CsRbGeCl4 (space group I4mm), +1% uniaxial strain along [110] | HSE06 | theoretical band-gap energy: 2.3 eV
Ti3Cu4Sn2 (space group P-62m) | MACE-MPA-0 (machine-learned potential) | lowest zone-centre optic mode frequency (negative when imaginary): 52.13 1/cm
BTeF (space group Amm2, orthorhombic) | r²SCAN+D3(BJ) | E_form: -1.0 eV/atom
PtBa3O4 (space group I4/mmm, tetragonal), -1% biaxial strain in the (001) plane | LDA (remark: without LO-TO splitting) | top zone-centre optical mode: 684 1/cm
Cu2CdSnTe4 (space group I-42m), +2.25% uniaxial strain along [100], other dimensions held | PBEsol | theoretical band-gap energy: 0.0 eV
CaAl2Si2-type Cd2BaAs2 (space group P-3m1, trigonal) | r²SCAN (remark: without LO-TO splitting) | top zone-centre optical mode: 163 1/cm
Si6GeC5 (space group P31m, trigonal), +1.5% shear strain between [1-100] and [0001] | PBEsol | lowest zone-centre optic mode frequency (negative when imaginary): 176.3 1/cm
cubic perovskite ZrBaO3, +4.5% shear strain between [110] and [001] | SG4 (remark: without LO-TO splitting) | top zone-centre optical mode: 517 1/cm [expt.: unstrained ZrBaO3 (cubic perovskite, Pm-3m): highest zone-centre phonon 516 cm⁻¹ (single crystal, infrared reflectivity with Kramers-Kronig analysis)]